DFT results

* lanthanum yttrium chloride (LaYCl6) (P-6, hexagonal): PET-OMat-S+D3(BJ) (machine-learned potential) B_0 38 GPa
* WMo2VS8 (Imm2), neutral S-on-Mo antisite, 24-atom cell, from the pure elements: LDA (remark: doubtful: it includes the strain energy of another functional's geometry) E_form 6.2 eV
* copper gallium aluminum sulfide (Cu2GaAlS4) (I-4, tetragonal), neutral missing Al atom (VAl), 32-atom cell: PBE mean outward displacement of first-shell atoms from the defect site -0.046 Å, maximum atomic displacement in the host lattice 0.161 Å
* hafnium sulfide (Hf2S) (P63/mmc, hexagonal), Zr-on-Hf substitution (ZrHf), under -0.8% of biaxial strain in the (0001) plane, 25% Zr: PBEsol mean density of states in a window of roughly ±0.4 eV centred on E_F 0.474 states/eV per atom
* LiNbO3-type MgSiO3(11-20) surface, 4.9 Å film: LDA theoretical minimum direct energy gap 3.125 eV [measured: bulk MgSiO3 (enstatite, Pbca): band gap = 8.8 eV (300 K, normal-incidence specular reflectance)]
* HfZrSe4 (C2/m), sheet, 2 layers: PBE0@PBE electron affinity (EA) 4.5 eV
* titanium nickel silicide (TiNiSi) (P4/nmm, tetragonal): MACE-MPA-0 (machine-learned potential) volume per atom 13 A^3/atom [measured: TiNiSi (Pnma): volume = 13.19 Å³/atom (diffraction)]
* Sb3Ga3Se6TeS2, isolated sheet: PBEsol average distance from each atom to its closest neighbor 2.635 Å, distance between the outermost atomic planes 6.707 Å, unit-cell edge length a 6.650 Å, mean nearest-neighbour (NN) distance of tellurium for a coordination number of 3 2.946 Å, mean nearest-neighbour (NN) distance of sulfur for a coordination number of 3 2.624 Å
* intermetallic Li3Au (Fm-3m, cubic), Mg-on-Li substitution (MgLi) (next to 8 Li), 1 in 24: PBEsol unit-cell edge length a 6.222 Å, average nearest-neighbor distance at the 8-coordinate dopant site 2.765 Å, relative change in mean atomic volume 0.522 %
* magnesium cadmium iodide (MgCdI4) (C2/m, monoclinic), isolated sheet, 1 layer: PBE+D3(BJ) ionization potential 6.3 eV
* zirconium titanium niobium nitride (ZrTiNbN3) (Imm2, orthorhombic): MACE-MPA-0 (machine-learned potential) lowest zone-center optical phonon frequency (negative if imaginary) 61.05 cm^-1
* CdCl2-type NiI2, isolated sheet, 2 layers: LDA (remark: not the ground state) magnetization M 0.7 μB/atom
* YSc2InN4 (P2/m): r2SCAN unit-cell edge length a 5.665 Å, unit-cell parameter b 3.296 Å, c 5.725 Å, theoretical density 5.771 g/cm³, average distance from each atom to its closest neighbor 2.292 Å, mean nearest-neighbour (NN) distance of yttrium for a coordination number of 6 2.376 Å
* SnSeS, slab cut parallel to the (110) plane, about 8 Å thick ({100} on the underlying cubic axes): HSE06@PBE ionization potential 6.3 eV
* Zr3S2Se4 (P-3m1, trigonal), neutral Se-on-S antisite (SeS), 36-atom cell, from the pure elements: PBE+D3(BJ) E_form 0.5 eV
* molybdenum nitride (MoN) (P63/mmc, hexagonal), (10-10) surface, 12.3 Å film: PBE (remark: doubtful: it includes the strain energy of another functional's geometry) surface energy 2.1 J/m²
* HfSnGeSi3N8 (Pm): vdW-DF (remark: doubtful) hole eff. mass (directional harmonic avg.) 1.452 mₑ
* alumotantite (AlTaO4): PBE0@PBE theoretical E_gap 6.0 eV
* rock salt HfC(001) surface, 11.4 Å film: LDA surface energy 2.1 J/m² [measured: HfC (phase not stated): mean surface energy = 1.825 J/m² (1773 K, multiphase equilibrium)]
* stishovite (SiO2) (P42/mnm), (110) surface, 9.0 Å film: PBE theoretical minimum direct energy gap 3.409 eV [measured: bulk SiO2 (P42/mnm): optical gap = 8.75 eV (single crystal, 290 K, optical absorption threshold)]
* HfSnSi2O8 (I-4m2): PBEsol hole eff. mass (directional harmonic avg.) 2.230 mₑ, Voigt–Reuss–Hill shear modulus 99.85 GPa, Young's modulus E in the Hill approximation 259.7 GPa, elastic constant C11 398.9 GPa, elastic constant C12 63.40 GPa, elastic constant C13 148.2 GPa
* TiNiSi2 (Pmmm), Ta substituting for Ti, under +1.5% of biaxial strain in the (010) plane ({110} on the underlying tetragonal axes), 25% Ta: AM05 mean density of states in a window of roughly ±0.4 eV centred on E_F 0.502 states/eV per atom
* Ge2BiSb3Te8 (Pm, monoclinic): rev-vdW-DF2 ΔH_f -0.1 eV per atom
* intermetallic Nb3V(100) surface (Pmma, orthorhombic), 8.0 Å film: PBE workfunction 3.7 eV
* Ni2GeSi (P21), (100) surface, 9.2 Å film: PBEsol workfunction 4.7 eV
* CsK3Cl2I2 (I4/mmm, tetragonal): PBEsol direction-averaged optical dielectric constant 2.658, orientationally averaged refractive index in the long-wavelength limit 1.630, Δn (n_e − n_o) -0.003
* aluminum gallium chloride (AlGaCl6), isolated sheet: PBEsol unit-cell edge length a 5.983 Å, distance between the outermost atomic planes 2.696 Å
* SnGe5Si10 (P1, triclinic): PBEsol mean nearest-neighbour (NN) distance of germanium for a coordination number of 4 2.427 Å
* B4 MgS(10-10) surface, 3.5 Å film: MACE-MPA-0 (machine-learned potential) surface energy 0.4 J/m²
* GaAl2N3 (P3m1), neutral Al vacancy (site 2 of 2), 24-atom cell: PBEsol mean outward displacement of first-shell atoms from the defect site 0.236 Å, maximum atomic displacement in the host lattice 0.251 Å
* Zr2TiN3 (I4/mmm), neutral Zr vacancy, 30-atom cell: r2SCAN mean density of states in a window of roughly ±0.4 eV centred on E_F 0.284 states/eV per atom
* tantalum vanadium carbide (Ta2VC3) (Immm, orthorhombic): PET-MAD-S 1.6 (machine-learned potential) ΔH_f -0.7 eV per atom